Computed values

Au7 In1 O4 (C2/m, No. 12)
functional: DFT-PBEsol
volume: 18.0 Å³ per atom

CdCl2 (P-3m1)
functional: PET-MAD-S 1.6+D3(BJ) (machine-learned potential)
volume: 24.7 Å³ per atom
measured: CdCl2 (R-3m): volume 24.94 Å³/atom (diffraction)

N4 Nb3 Ta1 (Pmm2, No. 25), -2% biaxial strain in the (001) plane
functional: DFT-PBE
volume: 10.4 Å³ per atom

Na1 Pb1 Si1 (P6₃/mmc, No. 194)
functional: PET-MAD-S 1.6 (machine-learned potential)
volume: 23.8 Å³ per atom